Computed values

With HSE06+D3, we obtain for InNHBr (Pmn21) a theoretical band gap of 2.62 eV.
Calculations on magnesium orthotellurate (Ia-3) with HSE06 yield a theoretical band gap of 4.14 eV.
With GW (G0W0 from r²SCAN), we obtain for Sn<sub>2</sub>Zn<sub>3</sub>Li<sub>2</sub>S<sub>8</sub> (P-4) (start: r²SCAN) a theoretical band gap of 3.26 eV.
Experiment gives ZnS0.5Te0.5 (alloy) a band gap of 2.36 eV. Calculations on Zn<sub>2</sub>TeS (I-42d) with an optimally tuned hybrid with spin-orbit coupling yield a theoretical band gap of 2.86 eV.
As measured, TiCu3LiTe4 (P-43m) has a band gap of 1.34 eV (powder, diffuse reflectance). With HSE06, we obtain for TiCu<sub>3</sub>LiTe<sub>4</sub> (P-43m) a theoretical band gap of 1.75 eV.
With HSE06, we obtain for Ga<sub>8</sub>Ac<sub>16</sub>AsN<sub>23</sub> (P2) a theoretical band gap of 2.03 eV.
Calculations on Cd<sub>4</sub>Te<sub>3</sub>S (I-42m) with HSE06 yield a theoretical band gap of 1.56 eV.
With HSE06, we obtain for HgAg<sub>2</sub>SiO<sub>4</sub> (I-4) a theoretical band gap of 0.95 eV.
Calculations on Na<sub>6</sub>O<sub>2</sub>Te (Pbam) with HSE06 yield a theoretical band gap of 2.06 eV.
With B3LYP, we obtain for Sn<sub>12</sub>Ge<sub>11</sub>SeO<sub>48</sub> (P2/m) a theoretical band gap of 2.52 eV.
With r²SCAN+rVV10, we obtain for hafnium(IV) chloride (P2/c) a theoretical band gap of 4.31 eV.
Calculations on Sn<sub>2</sub>BiLi<sub>3</sub>O<sub>8</sub> (P4<sub>3</sub>2<sub>1</sub>2) with HSE06 yield a theoretical band gap of 3.33 eV.
With r²SCAN0, we obtain for LaSc7In8F48 (R-3) a theoretical band gap of 9.67 eV.
Calculations on YTeF (P-6m2) with G0W0 with spin-orbit coupling yield a theoretical band gap of 1.66 eV.
Calculations on Co2Ni3P3 (I4/mmm) with r2SCAN yield a theoretical band gap of 0.00 eV.
With r²SCAN+rVV10, we obtain for Sn<sub>3</sub>Al<sub>2</sub>Zn<sub>3</sub>As<sub>8</sub> (I-43m) a theoretical band gap of 0.55 eV.
Calculations on Pd<sub>3</sub>S<sub>8</sub> (R-3) with r²SCAN+rVV10 yield a theoretical band gap of 0.00 eV.
With r2SCAN, we obtain for TiRu4AlSi2 (P4/mmm) a theoretical band gap of 0.00 eV.
Calculations on Ta2CBi2 (R-3m) with r²SCAN+rVV10 yield a theoretical band gap of 0.00 eV.
With r2SCAN, we obtain for CsCl-type MoTa a theoretical band gap of 0.00 eV.
With HSE06, we obtain for CaSrTeSe (R3m) a theoretical band gap of 2.41 eV.
With HSE06, we obtain for MgSnSb2 (I-42d) a theoretical band gap of 1.03 eV.
Calculations on OsTeS (P213) with HSE06 yield a theoretical band gap of 0.87 eV.
Calculations on Mg<sub>2</sub>P<sub>7</sub>Br (P-31m) with DD-r²SCANH with spin-orbit coupling yield a theoretical band gap of 3.94 eV.
With DD-r²SCANH with spin-orbit coupling, we obtain for WTeS (Cmc21) a theoretical band gap of 1.04 eV.
Calculations on Nb<sub>4</sub>La<sub>11</sub>TlO<sub>28</sub> (P1) with HSE06 yield a theoretical band gap of 3.65 eV.
Experimentally, InBa2SbSe5 (Cmc21) has a band gap of 1.92 eV (powder). Calculations on InBa<sub>2</sub>SbSe<sub>5</sub> (Cmc2<sub>1</sub>) with HSE06 yield a theoretical band gap of 1.49 eV.
Calculations on Lu<sub>3</sub>C (P-3m1) with LDA yield a theoretical band gap of 0.00 eV.
With HSE06, we obtain for ZrPb<sub>2</sub>O<sub>6</sub> (Pbcn) a theoretical band gap of 2.16 eV.
Calculations on Al<sub>3</sub>Au<sub>2</sub>AgO<sub>6</sub> (C2/m) with HSE06 yield a theoretical band gap of 2.17 eV.
As measured, Ag2Te (P21/c) has a band gap of 0.06 eV. With HSE06, we obtain for beta-disilver telluride (P2<sub>1</sub>/c) (remark: without spin-orbit coupling) a theoretical band gap of 0.16 eV.
Calculations on Cu<sub>6</sub>Mg<sub>6</sub>Sr<sub>6</sub>Ba<sub>3</sub>As<sub>4</sub>P<sub>8</sub> (C2/m) with HSE06 yield a theoretical band gap of 0.61 eV.